Calculated properties

When In2AlBi3 [P3m1] is calculated with DFT-LDA (remark: doubtful), the density of states within about 0.2 eV of the Fermi energy is 0.059 states/eV per atom. We ran GGA-PBEsol on IrNiGeSi [Pmc21] and found that its density of states within about 0.2 eV of the Fermi energy is 0.348 states/eV per atom. When IrWO5 [Amm2] (-1.6% (001) biaxial strain) is calculated with DFT-LDA, the density of states within about 0.2 eV of the Fermi energy is 0.226 states/eV per atom. When Ta2TiC3 [P-3m1] (constrained to the Hf2TiC3 lattice) is calculated with GGA-PBEsol, the density of states within about 0.2 eV of the Fermi energy is 0.343 states/eV per atom. We ran GGA-PBEsol on δ-Ni2Al3 and found that its density of states within about 0.2 eV of the Fermi energy is 0.266 states/eV per atom. When RbC8 [P6/mmm] is calculated with GGA-PBE, the density of states within about 0.2 eV of the Fermi energy is 0.240 states/eV per atom. We ran GGA-PBEsol on antiperovskite La3AlN [Pm-3m] and found that its density of states within about 0.2 eV of the Fermi energy is 0.522 states/eV per atom. When Sr2MnO4 [I4/mmm] is calculated with WC (remark: doubtful), the density of states within about 0.2 eV of the Fermi energy is 0.087 states/eV per atom and the spin polarisation of the electronic states near the Fermi level is 99.91 %. When LiBe2CdGe [P4/nmm] is calculated with GGA-PBE (remark: doubtful), the density of states within about 0.2 eV of the Fermi energy is 0.363 states/eV per atom. We ran GGA-PBEsol on PtPdNi2Ge4 [Pm] (+2% (001) biaxial strain) and found that its density of states within about 0.2 eV of the Fermi energy is 0.276 states/eV per atom, its energy relative to the unstrained structure is 7.455 meV atom⁻¹ and its mean in-plane stress σ_∥ (positive = tensile) is 4.095 GPa. When VSnS4 [P2/m] is calculated with r2SCAN meta-GGA, the density of states within about 0.2 eV of the Fermi energy is 0.457 states/eV per atom, the spin polarisation of the electronic states near the Fermi level is 73.90 % and the largest local magnetic moment (spin contribution) is 1.203 μ_B. We ran GGA-PBEsol on TaWRu3Co3 [P4mm] (-1.5% (001) biaxial strain) and found that its density of states within about 0.2 eV of the Fermi energy is 0.835 states/eV per atom, its energy relative to the unstrained structure is 7.938 meV atom⁻¹ and its mean in-plane stress σ_∥ (positive = tensile) is -6.831 GPa. We ran r2SCAN meta-GGA on GeSb2Te4 [R-3m] (+1.5% biaxial strain in the (10-10) plane) (remark: doubtful) and found that its density of states within about 0.2 eV of the Fermi energy is 0.315 states/eV per atom. When Mo2Co2Ni [I4/mmm] is calculated with GGA-PBEsol, the density of states within about 0.2 eV of the Fermi energy is 1.113 states/eV per atom, the spin polarisation of the electronic states near the Fermi level is -54.88 % and the largest local magnetic moment (spin contribution) is 1.088 μ_B. When SrNaInHg [P4/nmm] is calculated with GGA-PBE, the density of states within about 0.2 eV of the Fermi energy is 0.636 states/eV per atom. When CaLi2Si2 [I4/mmm] (P = 6 GPa) is calculated with DFT-LDA, the density of states within about 0.2 eV of the Fermi energy is 0.287 states/eV per atom. We ran GGA-PBEsol on Ta2WMo2C5 [P3m1] (ε_biax = +3% in the (0001) plane, all other strains zero) and found that its density of states within about 0.2 eV of the Fermi energy is 0.436 states/eV per atom, its energy relative to the unstrained structure is 43.53 meV atom⁻¹ and its mean in-plane stress σ_∥ (positive = tensile) is 21.41 GPa. We ran r2SCAN meta-GGA on HfZr [P-6m2] (+1% biaxial strain in the (0001) plane) and found that its density of states within about 0.2 eV of the Fermi energy is 0.751 states/eV per atom and its mean Fermi velocity ⟨v_F⟩ is 3.744 10⁵ m/s. We ran GGA-PBEsol on Ni3Fe [R-3m] and found that its density of states within about 0.2 eV of the Fermi energy is 1.218 states/eV per atom, its mean Fermi velocity ⟨v_F⟩ is 2.681 10⁵ m/s, its spin polarisation of the electronic states near the Fermi level is -63.99 % and its largest local magnetic moment (spin contribution) is 2.370 μ_B. Experimentally, Ni3Fe (Pm-3m) has an ordered moment of 2.75 μB (for Fe, neutron diffraction). We ran GGA-PBE on CoCuSi2 [Pmn21] and found that its density of states within about 0.2 eV of the Fermi energy is 0.383 states/eV per atom. We ran AM05 on HfNbCrN3 [P3m1] (+2% [0001] uniaxial strain, lateral dimensions fixed) and found that its density of states within about 0.2 eV of the Fermi energy is 0.359 states/eV per atom, its spin polarisation of the electronic states near the Fermi level is -5.84 % and its largest local magnetic moment (spin contribution) is 2.286 μ_B. When Nb (-1% (001) biaxial strain) is calculated with optB88-vdW, the density of states within about 0.2 eV of the Fermi energy is 1.558 states/eV per atom, the mean Fermi velocity ⟨v_F⟩ is 5.487 10⁵ m/s, the energy relative to the unstrained structure is 2.205 meV atom⁻¹ and the mean in-plane stress σ_∥ (positive = tensile) is -2.196 GPa. We ran WC on rock-salt ZrN [Fm-3m] and found that its density of states within about 0.2 eV of the Fermi energy is 0.334 states/eV per atom and its mean Fermi velocity ⟨v_F⟩ is 10.16 10⁵ m/s. We ran GGA-PBEsol on CdCu3S4 [P4mm] (constrained to the CdSn3S4 lattice) and found that its density of states within about 0.2 eV of the Fermi energy is 0.596 states/eV per atom.